Calculated properties

At the hybrid DFT (HSE06) level, Pb3S2Se (space group C2/c) shows a calculated smallest direct gap of 0.861 eV.
According to hybrid DFT (HSE06), the (11-20) surface of CsLaSTe (space group R3m) (4.5 Å film) has a calculated smallest direct gap of 3.268 eV.
At the HISS level, the (010) surface of BaLaNO (space group Pca21) (8.6 Å film) shows a calculated smallest direct gap of 1.490 eV.
According to HISS, a (0 1 0)-oriented surface of monoclinic Cd5SSeTe3 (space group No. 8) (4.4 Å thick film) has a calculated smallest direct gap of 3.121 eV.
According to HISS, β-OsP4 (space group P-1) has a calculated smallest direct gap of 2.579 eV. Experiment gives it a band gap of 0.6 eV (h, triclinic, powder, 450 to 500 K, thermal gap, twice the resistivity activation energy, resistivity vs temperature).
According to hybrid DFT (HSE06), a (1 0 0)-oriented surface of orthorhombic PbO (space group No. 19) (7.9 Å thick film) has a calculated smallest direct gap of 2.581 eV. Experiment gives bulk PbO (P4/nmm) a smallest direct gap of 2.84 eV (300 K, optical absorption).
At the HISS+SOC level, a (0 0 1)-oriented surface of monoclinic InSnI3 (space group No. 12) (11.6 Å thick film) shows a calculated smallest direct gap of 2.284 eV.
At the DFT (r2SCAN) level, Ba2NH (space group P-3m1) shows a calculated smallest direct gap of 1.827 eV.
According to mBEEF, the (010) surface of KAuCl2 (space group C2/m) (14.8 Å film) has a calculated smallest direct gap of 3.909 eV.
According to N12-SX, tetragonal BaCaPb (space group No. 129) has a calculated smallest direct gap of 0.499 eV.
At the HSE06+D3 level, trigonal Sb2Te3 (space group No. 164) shows a calculated smallest direct gap of 0.608 eV.
At the MVS level, monoclinic KCaBrI2 (space group No. 11) shows a calculated smallest direct gap of 4.843 eV.
According to r2SCAN+D3(BJ)-ATM, a (1 1 0)-oriented surface of tetragonal YScN2 (space group No. 141) (16.6 Å thick film) has a calculated smallest direct gap of 0.981 eV.
According to DFT (PBEsol), a (11-20)-oriented surface of rhombohedral CsRbAuCl (space group No. 160) (7.2 Å thick film) has a calculated smallest direct gap of 2.762 eV.
According to GLLB-SC, tetragonal SnS2 (space group No. 122) has a calculated smallest direct gap of 3.762 eV. In the lab, SnS2 (CdI2 type (C6), P-3m1) shows a smallest direct gap of 2.88 eV (direct transition, optical absorption).
At the DFT-LDA level, a 2D form of monoclinic Hf3TiS4Se4 (space group No. 8) (N = 2 layers) (remark: doubtful: the gap is so narrow that the bands may be crossed or inverted) shows a calculated smallest direct gap of 0.131 eV.
According to HISS, the (11-20) surface of UBi2O6 (space group P-3m1) (7.8 Å film) has a calculated smallest direct gap of 3.424 eV.
At the hybrid DFT (HSE06) level, a (110) film of PbZrF6 (about 9 Å thick, with Cl for the outermost F) shows a calculated smallest direct gap of 5.546 eV.
At the r2SCAN+D4 level, the (100) surface of Cd2Zn3SSe4 (space group C2) (9.1 Å film) shows a calculated smallest direct gap of 1.454 eV.
According to hybrid DFT (HSE06), the (100) surface of LuHOSe (space group P21/m) (10.1 Å film) has a calculated smallest direct gap of 3.635 eV.
At the TASK level, a (11-20)-oriented surface of rhombohedral ScInSe2 (space group No. 166) (9.6 Å thick film) shows a calculated smallest direct gap of 1.214 eV.
At the HSE12s level, a 2D form of monoclinic RhClI2 (space group No. 12) (1 monolayer) shows a calculated smallest direct gap of 2.590 eV.
According to HISS, K2HgTe2 (space group C2/m) has a calculated smallest direct gap of 2.783 eV.
According to hybrid DFT (HSE06), a (0 1 0)-oriented surface of monoclinic K2SrZn2S4 (space group No. 12) (8.0 Å thick film) has a calculated smallest direct gap of 2.346 eV.